Simulation summary

formula; space group; system; theory; remark; result; measured
LiI; P63mc; +1.5% shear strain between [11-20] and [0001]; PBEsol; -; calculated smallest valence-to-conduction band gap at the same k-point 4.288 eV; LiI (P63mc): optical gap = 6.12 eV (film, exciton spectrum)
half-Heusler TiPtGe; F-43m; -; PBEsol; -; calculated smallest valence-to-conduction band gap at the same k-point 1.802 eV; -
Mg4AgAu3; Im-3m; -; PET-OMAD-S (machine-learned potential); -; V/N 17.3 Å3/atom; -
rocksalt BaTe; -; +2% biaxial strain in the (110) plane; PBE+D3(BJ); doubtful; electron band mass 0.29 m0; -
V; Im-3m; at 6 GPa; PET-OMAD-S (machine-learned potential); -; "C11 238.3 GPa; C12 152.2 GPa; C44 -6.76 GPa"; "V (bcc, Im-3m) at ambient pressure: C12 = 119 GPa; V (cubic, Im-3m) at ambient pressure: C11 = 228 GPa (single crystal, 293 K), C44 = 42.6 GPa (single crystal, 293 K)"
ZnO; F-43m; -3% uniaxial strain along [111]; PBEsol on HSE06 bands with spin–orbit coupling; -; "μ_n (directional avg., T = 300 K) 302.6 cm²/(V s); electron mobility μ_e in the loading direction at room temperature 271.4 cm²/(V s); μ_n (⊥ stress, avg., 300 K) 318.2 cm²/(V s)"; unstrained ZnO (adamantine, P63mc): electron mobility = 200 cm²/(V s) (300 K, Hall mobility)
InAlP2; P3m1; -; PBEsol; -; "cell parameter a 3.999 Å; unit-cell edge length c 6.587 Å; density 3.708 g/cm^3; average distance from each atom to its closest neighbor 2.412 Å; minimum distance from In to its nearest neighbors 2.499 Å; longest In bond length in the first coordination shell 2.549 Å"; -
B2 CoGa; Pm-3m; -; PBEsol; -; "C44 123.0 GPa; direction-averaged Drude plasma frequency 4.241 eV; (ρλ)_avg over directions 13.81 10⁻¹⁶ Ω m²; polycrystalline Poisson's ratio ν (Hill average) 0.335; aggregate compressional wave velocity V_P 5.683 km s⁻¹; transverse elastic wave velocity in the polycrystal 2.833 km s⁻¹"; -
Nb3Al; Immm; -; LAK; doubtful: it includes the strain energy of another functional's geometry; E_form -0.15 eV atom⁻¹; Nb3Al (Pm-3n): formation enthalpy = -77 kJ/mol, or -0.2 eV/atom (powder, 298 K, Knudsen effusion vapour pressure)
TlYSe2; R-3m; -; optB88-vdW; -; V/N 29.3 Å3/atom; -
ScInN2; P-4m2; -; PET-MAD-S 1.6 (machine-learned potential); -; E_form -0.98 eV atom⁻¹; -
zircon (ZrSiO4); -; at 5 GPa; PBEsol; without LO-TO splitting; maximum zone-center phonon frequency (no LO-TO splitting) 1027 cm⁻¹; ZrSiO4 (zircon, tetragonal, I41/amd) at ambient pressure: highest zone-centre phonon = 1008 cm⁻¹ (Raman spectroscopy)
CaPbF6; Fm-3m; -; PBEsol; -; lowest optical phonon frequency at Γ (imaginary shown as negative) -38.98 cm⁻¹; -
rock-salt NaBr; Fm-3m; -0.5% biaxial strain in the (110) plane; SCAN; -; V/N 25.9 Å3/atom; unstrained NaBr (Fm-3m): volume = 26.64 Å³/atom (diffraction)
Ga2AlP2N; I-4m2; -; PBEsol; -; "C13 78.97 GPa; C33 154.2 GPa; C44 68.28 GPa; polycrystalline Poisson's ratio ν (Hill average) 0.273; empirical Vickers hardness estimate 8.503 GPa; aggregate compressional wave velocity V_P 6.748 km s⁻¹"; -
Heusler MgNi2In; Fm-3m; -; LDA; -; "N(E) within ~0.2 eV of E_F 0.553 states/eV per atom; Fermi velocity averaged over the Fermi surface 6.085 10⁵ m/s"; -
CdCN2; R-3m; at 5 GPa; PBEsol; -; "cell parameter a 3.451 Å; unit-cell edge length c 14.51 Å; density 5.072 g/cm^3; average distance from each atom to its closest neighbor 1.503 Å; minimum distance from N to its nearest neighbors 1.231 Å; longest N bond length in the first coordination shell 1.231 Å"; CdCN2 (R-3m) at ambient pressure: a = 3.532, c = 14.555 Å (diffraction)
LiZnP; F-43m; -; WC; -; lowest optical phonon frequency at Γ (imaginary shown as negative) 233.6 cm⁻¹; -
zincblende CuCl; F-43m; -; PBEsol; -; bulk modulus B 64 GPa; bulk modulus = 39.3 GPa (sphalerite)
TiF2; Fm-3m; -; HSE06; -; max. atomic spin moment m_s 1.472 μ_B; -
Al2BP3; I-4m2; +1% uniaxial strain along [100]; LDA; -; electron band mass 0.33 m0; -
B3PN2; Imm2; -; PBEsol; -; electron band mass 0.29 m0; -
B2 ScCd; -; -; LDA; -; "N(E) within ~0.2 eV of E_F 1.100 states/eV per atom; Fermi velocity averaged over the Fermi surface 3.137 10⁵ m/s; shear modulus (VRH average) 37.82 GPa; E_Hill 98.84 GPa; C11 106.3 GPa; C12 74.64 GPa"; -
TiSiO4; I-4m2; -; GW (G0W0 from PBE); -; calculated smallest valence-to-conduction band gap at the same k-point 4.417 eV; -